Q: What does GFN1-xTB (tight binding) give for In3PAs2 (P3m1) (P3m1 order with 17% unlike pairs)?
A: The atomic volume is 27.5 Å³/atom.

Q: What does PBE+D3(BJ) give for W2MoReS8 (P3m1) (-0.8% biaxial strain in the (0001) plane)?
A: The average DOS within approximately ±0.4 eV of the Fermi level is 0.242 states/eV per atom, the strain energy per atom is 1.459 meV/atom and the average in-plane stress (σ_xx + σ_yy)/2 (tensile > 0) is -1.712 GPa.

Q: What does GGA-PBEsol give for Ca2HfMnBi4 (P-4m2) (+1.5% biaxial strain in the (001) plane, other dimensions held)?
A: The net magnetization is 0.37 μB/atom.

Task: estimate the r²SCAN+D3(BJ) result for TaNb2VO10 (Pm) (-1.5% uniaxial strain along [100]).
Answer: strain energy per atom 1.524 meV/atom and σ_uniaxial (tensile > 0) -2.738 GPa

Q: What does HSE06@PBE give for In8TeSeS6 (Cm) (-1.5% biaxial strain in the (010) plane)?
A: The computed direct band gap is 2.014 eV.

Q: What does r²SCAN give for Mg3Hf2O7 (Cmc21)?
A: The unit-cell edge length a is 18.49 Å, the lattice parameter b is 5.324 Å, the unit-cell edge length c is 5.437 Å, the crystal density is 6.724 g/cm³, the mean nearest-neighbour (NN) spacing is 2.014 Å and the d_min(Hf–first shell) is 2.034 Å.

Q: What does GGA-PBEsol give for Na2TaNbO6 (R-3) (remark: doubtful)?
A: The electron effective mass is 0.46 m_e.

Q: What does PET-OMat-S+D3(BJ) (machine-learned potential) give for ordered W0.5Mo0.5Se2 (P-6m2) (-1.6% biaxial strain in the (0001) plane)?
A: The strain energy per atom is 7.043 meV/atom and the average in-plane stress (σ_xx + σ_yy)/2 (tensile > 0) is -3.622 GPa.

Task: estimate the LDA result for a sheet of FePTe3 (+2% uniaxial strain in its plane, at right angles to a shortest lattice vector).
Answer: EA 4.91 eV

Q: What does GGA-PBEsol give for TiCoNi2Al2 (Amm2)?
A: The average DOS within approximately ±0.2 eV of the Fermi level is 0.648 states/eV per atom.

Q: What does WC give for TaWC2 (P4/mmm)?
A: The average DOS within approximately ±0.2 eV of the Fermi level is 0.405 states/eV per atom and the average v_F is 8.287 10⁵ m/s.

Task: estimate the revPBE result for SrSc2NbO6 (R32).
Answer: computed E_g 0.00 eV

Task: estimate the GGA-PBE result for Ni2InSb (Pmn21) (+2% uniaxial strain along [100]).
Answer: atomic volume 17.0 Å³/atom

Q: What does GGA-PBE give for TiTaMn4 (C2/m)?
A: The maximum spin magnetic moment on a single atom is 1.230 Bohr magnetons.

Task: estimate the GGA-PBEsol result for NbW4 (Fmmm).
Answer: atomic volume 16.0 Å³/atom

Q: What does GGA-PBE give for AgCuAl (R3m) (on the lattice of AgCuIn)?
A: The average v_F is 9.959 10⁵ m/s.

Task: estimate the GGA-PBEsol result for ordered Ta0.5Nb0.5P (P-6m2).
Answer: lowest optical-branch frequency at the BZ center (negative for an imaginary mode) 134.1 cm-1

Q: What does GGA-PBEsol give for Ba2ZrPbO6 (P4/mmm) (+1% biaxial strain in the (110) plane)?
A: The electron effective mass is 0.28 m_e.

Q: What does r²SCAN+rVV10 give for WC-type NbN (+2.25% shear strain between [0001] and [1-100])?
A: The computed E_g is 0.00 eV.
As measured, unstrained NbN (Fm-3m) has a band gap of 0 eV (a metal, no gap).

Task: estimate the SevenNet-l3i5 (machine-learned potential) result for Sr2NbTiO6 (P4/mmm) (remark: without LO-TO splitting).
Answer: highest-frequency Γ mode without LO–TO splitting 596 cm-1

Q: What does rev-vdW-DF2 give for TiF2Cl2 (Cmmm) (remark: doubtful)?
A: The electron effective mass is 1.46 m_e.

Task: estimate the MEAM (force field) result for wurtzite AlN (P63mc) (+1% biaxial strain in the (0001) plane).
Answer: atomic volume 10.5 Å³/atom
In the lab, unstrained AlN (P63mc) shows a volume of 10.43 Å³/atom (diffraction).

Q: What does PET-OMat-S (machine-learned potential) give for Ga2SbP2As (Imm2) (remark: without LO-TO splitting)?
A: The highest-frequency Γ mode without LO–TO splitting is 359 cm-1.

Q: What does PET-OMAD-S (machine-learned potential) give for Y2PdInSi4 (P4/mmm)?
A: The atomic volume is 18.2 Å³/atom.